Simulation summary

compound; space group; system; theory; cell volume per atom [Å³ per atom]; observed
Ti3MoSi2; Fmm2; -; GGA-PBEsol; 14.8; -
Hf3Ta4TiSi4; Amm2; -1% biaxial strain in the (001) plane; HSE; 16.6; -
Hf4TiMo; Amm2; at 4 GPa; r²SCAN; 19.7; -
CuNbO3; P2_1/c; -; MACE-MPA-0 (machine-learned potential); 11.6; CuNbO3 (C2/m): volume = 13.54 Å³/atom (diffraction)